crystal & space group & method & atomic volume [Å³ per atom] & measured \\
\hline
face-centered cubic lanthanum metal & - & GGA-PBE & 36.8 & volume 37.03 Å³/atom (diffraction) \\
RuIr & P4/mmm & GGA-PBE & 14.1 & - \\
In2SeS & R3m & rev-vdW-DF2 & 28.2 & - \\
dimagnesium germanide (Mg$_2$Ge) & I4/mcm & MACE-MPA-0 (machine-learned potential) & 20.7 & - \\